Calculations on KLaZr2O6 [Fm-3m] with r2SCAN (remark: doubtful: it includes the strain energy of another functional's geometry) yield a ΔE relative to Pmma of 128.7 meV per atom. Calculations on tellurium [C2/m] with PBE+D3(BJ) yield a calculated density of 6.758 g/cm3, a mean distance to the closest neighbouring atom of 3.129 angstrom, a c of 5.529 angstrom, a lattice parameter β (conventional cell) of 90.28 degrees and a shortest distance between tellurium and a neighbouring atom of 3.129 angstrom. Experiment gives Te (metallic, P3121) a density of 6.25 g/cm³ (293 K). With PET-OMAD-S (machine-learned potential), we obtain for CdZnSi2O6 [R3] (-3% uniaxial strain along [1-100]) an energy relative to the unstrained structure of 7.755 meV per atom and a uniaxial normal stress (compression negative) of -8.320 GPa. Calculations on thallium arsenic selenide [R3m] with PBEsol (remark: doubtful: the gap is so narrow that the bands may be inverted) yield a hole effective mass (harmonic mean over directions) of 0.270 m₀. With r2SCAN, we obtain for NaYbS2 [R-3m] (+1% uniaxial strain along [0001]) (remark: 4f levels left out) an energy relative to the unstrained structure of 0.481 meV per atom and a uniaxial normal stress (compression negative) of 0.692 GPa. Calculations on ordered Ta1.5Nb0.5O5 [Pmm2] (+2% biaxial strain in the (100) plane, other dimensions held) with PBE yield a computed bandgap of 1.76 eV. Calculations on Hf2ZrTiO8 [Pmm2] with SCAN yield a hole effective mass (harmonic mean over directions) of 1.624 m₀. With PBE+D3(BJ), we obtain for Bi7AsSe4 [P3m1] (+4.5% shear strain between [1-100] and [0001]) a computed bandgap of 0.00 eV. Calculations on HfFe5Sn2Ge2 [Cm] (+3% biaxial strain in the (100) plane, other dimensions held) with PBE yield a net magnetic moment μ of 0.90 μ_B/atom. Calculations on corundum-type Ti2O3 [R-3c] with PBEsol yield an atomic volume of 10.2 A^3/atom. When Ti2O3 (R-3c) is measured, the volume is 10.44 Å³/atom (diffraction). With LDA, we obtain for SnGe [F-43m] (at 1.5 GPa) an electronic DOS g(E_F) of 0.025 states/eV per atom. With PET-OMAD-S+D3(BJ) (machine-learned potential), we obtain for bismuth tetrathiophosphate [I-4] a Hill shear modulus of 17.74 GPa, an isotropic Young's modulus in the Voigt–Reuss–Hill (VRH) scheme of 46.91 GPa, an elastic constant C11 of 83.20 GPa, an elastic constant C12 of 34.47 GPa, an elastic constant C13 of 34.28 GPa and an elastic constant C33 of 44.64 GPa. With PBEsol, we obtain for ordered Ga0.75Al0.25As [P3m1] (-0.75% uniaxial strain along [0001]) an energy relative to the unstrained structure of 0.572 meV per atom and a uniaxial normal stress (compression negative) of -1.051 GPa. With r2SCAN, we obtain for Ba2CoZnS4 [P4/mmm] (remark: doubtful) a largest local spin magnetic moment μ_spin of 1.798 μB. Calculations on ordered SnSe0.8Te0.2 [I-4m2] with PBEsol yield a density of electronic states g(E) within roughly 0.2 eV on either side of the Fermi level of 0.371 states/eV per atom. Calculations on Zr2Sn3O10 [Cmmm] with PBEsol yield an electron effective mass of 0.36 m₀. Calculations on monoclinic lanthanum orthotantalate with r2SCAN yield an atomic volume of 13.7 A^3/atom. In experiments on it, the volume is 13.63 Å³/atom (diffraction). With PET-MAD-S 1.6 (machine-learned potential), we obtain for SnSi2Ge3 [P3m1] (remark: without LO-TO splitting) a highest-frequency Γ mode without LO–TO splitting of 402 1/cm. Calculations on Ba2ScTaO6 [Fm-3m] (on the lattice of Ba2GaTaO6) with r2SCAN yield a computed smallest direct gap of 3.756 eV. Measurements on unstrained Ba2ScTaO6 (Fm-3m) find a band gap of 4.66 eV (powder, diffuse reflectance). Calculations on HfTi2NbO8 [Imm2] with MACE-MPA-0 (machine-learned potential) yield a lowest zone-center optical phonon frequency (negative if imaginary) of 60.78 1/cm. Calculations on Ge3Zn5O8 [Pm] with PBE yield a calculated density of 4.868 g/cm3, a mean distance to the closest neighbouring atom of 1.929 angstrom, a lattice parameter a of 8.121 angstrom, a length of lattice vector b of 3.177 angstrom, a c of 8.944 angstrom and a lattice parameter β (conventional cell) of 96.06 degrees. Calculations on CdIn2SiO6 [P-6m2] with MACE-MPA-0 (machine-learned potential) (remark: doubtful: it includes the strain energy of another functional's geometry) yield an E_form of -1.66 eV/atom. With PBE, we obtain for cubic perovskite yttrium monoaluminate (at 5 GPa) (remark: without LO-TO splitting) a highest-frequency Γ mode without LO–TO splitting of 793 1/cm. Calculations on Li3Ni3AgO8 [R-3m] (+3% biaxial strain in the (0001) plane) with PBEsol (remark: doubtful: the average over energy may be far from the value at the Fermi level itself, and can even change the other way) yield a density of electronic states g(E) within roughly 0.4 eV on either side of the Fermi level of 0.516 states/eV per atom.